Hg3BeSe2Te2 (Pmm2) by r2SCAN (remark: without LO-TO splitting) → highest Γ-point phonon frequency 446 cm-1
wurtzite-stannite CdCu2S4Si, +0.75% uniaxial strain parallel to [010] by PBEsol (remark: without LO-TO splitting) → highest Γ-point phonon frequency 510 cm-1
tetragonal CaIr2Zr2 (I4/mmm), biaxially strained by +1.5% in the (001) plane by r2SCAN (remark: without LO-TO splitting) → highest Γ-point phonon frequency 232 cm-1
orthorhombic CGe8Si (Imm2) by GFN1-xTB (tight binding) (remark: without LO-TO splitting) → highest Γ-point phonon frequency 398 cm-1
Ga2AlP2As (Cm) by LDA (remark: without LO-TO splitting) → highest Γ-point phonon frequency 438 cm-1
cubic BaO6SrTeZn (F-43m) by SevenNet-0 (machine-learned potential) (remark: without LO-TO splitting) → highest Γ-point phonon frequency 675 cm-1
tetragonal AuCuIn4 (P4/mmm) by HSE06 (remark: without LO-TO splitting) → highest Γ-point phonon frequency 160 cm-1
monoclinic Ag2O4SiZn (Pc) by HSE06 (remark: without LO-TO splitting) → highest Γ-point phonon frequency 931 cm-1
tetragonal AlCCo2Fe (P4/mmm), biaxially strained by -2% in the (100) plane by PBEsol (remark: without LO-TO splitting) → highest Γ-point phonon frequency 782 cm-1
Nb4ZrS9Te (P3m1) by r²SCAN+D3(BJ) (remark: without LO-TO splitting) → highest Γ-point phonon frequency 394 cm-1
orthorhombic Hg3Te4Zn (Amm2), under 1 GPa pressure by SOGGA11 (remark: without LO-TO splitting) → highest Γ-point phonon frequency 172 cm-1
tetragonal Co6LuScTi4 (I4/mmm) by r2SCAN (remark: without LO-TO splitting) → highest Γ-point phonon frequency 321 cm-1
monoclinic Te2Zr (P21/m) by PET-OMAD-S (machine-learned potential) (remark: without LO-TO splitting) → highest Γ-point phonon frequency 205 cm-1
tetragonal Br4InK3 (I4/mmm) by PET-OMat-S (machine-learned potential) (remark: without LO-TO splitting) → highest Γ-point phonon frequency 109 cm-1
ScHfZr3 (Cm), +2.4% biaxial strain in the (001) plane by PET-OMat-S (machine-learned potential) (remark: without LO-TO splitting) → highest Γ-point phonon frequency 176 cm-1
orthorhombic Cu2O6SiSn (Pmm2), sheared by +0.75% between the [100] and [010] axes by PBEsol (remark: not the ground state; doubtful: it relaxed to a cell whose proportions differ from the given one's by over 8%; without LO-TO splitting) → highest Γ-point phonon frequency 891 cm-1
ZrTiSi2 (P21/m) by PBEsol (remark: without LO-TO splitting) → highest Γ-point phonon frequency 429 cm-1
rhombohedral Ba4HIN2 (R-3m) by r2SCAN (remark: without LO-TO splitting) → highest Γ-point phonon frequency 714 cm-1
tetragonal GeTi2Zn (I4/mmm) by HSE06 (remark: without LO-TO splitting) → highest Γ-point phonon frequency 303 cm-1
tetragonal AuNb (P4/mmm) by PET-OMat-S (machine-learned potential) (remark: without LO-TO splitting) → highest Γ-point phonon frequency 176 cm-1
tetragonal GaIn4P5 (I-4), uniaxially strained by -4.5% along [100], zero transverse strain by HSE06 (remark: without LO-TO splitting) → highest Γ-point phonon frequency 382 cm-1
tetragonal BaGaMg (P4/nmm) by PBEsol (remark: without LO-TO splitting) → highest Γ-point phonon frequency 226 cm-1
KCaBiI6 (P312), -0.8% biaxial strain in the (0001) plane by PBEsol (remark: without LO-TO splitting) → highest Γ-point phonon frequency 186 cm-1
orthorhombic AlNbO4 (Cmmm), -1.5% uniaxial strain parallel to [100] by PBEsol (remark: without LO-TO splitting) → highest Γ-point phonon frequency 850 cm-1
monoclinic AlGaInP3 (Cm) by PET-OMAD-S+D3(BJ) (machine-learned potential) (remark: without LO-TO splitting) → highest Γ-point phonon frequency 434 cm-1
cubic Cr2Ir (Fd-3m) by PBEsol (remark: without LO-TO splitting) → highest Γ-point phonon frequency 295 cm-1
monoclinic AgBr3IK3 (Cm) by r2SCAN (remark: without LO-TO splitting) → highest Γ-point phonon frequency 158 cm-1
rhombohedral Br6CuHfLi (R3), sheared by +1.5% between the [1-100] and [0001] axes by PET-OMat-S+D3(BJ) (machine-learned potential) (remark: without LO-TO splitting) → highest Γ-point phonon frequency 257 cm-1
cubic Ba2O6SeSr (Fm-3m) by r2SCAN (remark: without LO-TO splitting) → highest Γ-point phonon frequency 725 cm-1
orthorhombic FHO (P212121) by vdW-DF-cx (remark: doubtful: it relaxed to a cell whose proportions differ from the given one's by over 8%; without LO-TO splitting) → highest Γ-point phonon frequency 2833 cm-1
tetragonal CuO (P42/mmc) by r2SCAN (remark: without LO-TO splitting) → highest Γ-point phonon frequency 537 cm-1 [measured: CuO (monoclinic (tenorite), C2/c): highest zone-centre phonon 625 cm⁻¹ (powder, 300 K, Raman spectroscopy)]
trigonal CsF6GeLi (P312), biaxially strained by +3% in the (0001) plane by PBEsol (remark: without LO-TO splitting) → highest Γ-point phonon frequency 578 cm-1